r2SCAN gives KHgF₄ [#140] a magnetic moment per atom of 0.0 Bohr magnetons per atom.
r²SCAN+U gives Ca₃CoNb₂O₉ [#14] a magnetic moment per atom of 0.0 Bohr magnetons per atom.
r2SCAN predicts that Sc2NiRh5B2 [P4/mbm] has a magnetic moment per atom of 0.2 Bohr magnetons per atom.
r²SCAN+U predicts that Li₂NiTiO₄ [#10] has a magnetic moment per atom of 0.0 Bohr magnetons per atom.
r2SCAN gives Ti₆PdSn₂ [#189] a magnetic moment per atom of 0.0 Bohr magnetons per atom.
r2SCAN gives MnFeCoGe [F-43m] a magnetic moment per atom of 1.0 Bohr magnetons per atom. Measurements on it find a saturation moment per atom of 1.05 μB (polycrystal, 3 K, vibrating sample magnetometry).
r2SCAN predicts that Mn₂Ni₉Al [#123] has a magnetic moment per atom of 1.0 Bohr magnetons per atom.
r2SCAN gives HfTiMnCo [F-43m] a magnetic moment per atom of 0.0 Bohr magnetons per atom.
r²SCAN+U+rVV10 gives KTlCoCl₄ [#11] a magnetic moment per atom of 0.0 Bohr magnetons per atom.
r2SCAN gives EuCu₄Al₈ [#139] a magnetic moment per atom of 0.0 Bohr magnetons per atom.
r2SCAN gives TiVZn [P21/m] a magnetic moment per atom of 0.0 Bohr magnetons per atom.
r²SCAN+U predicts that Ba₃Cu₂O₄F₂ [#139] has a magnetic moment per atom of 0.0 Bohr magnetons per atom.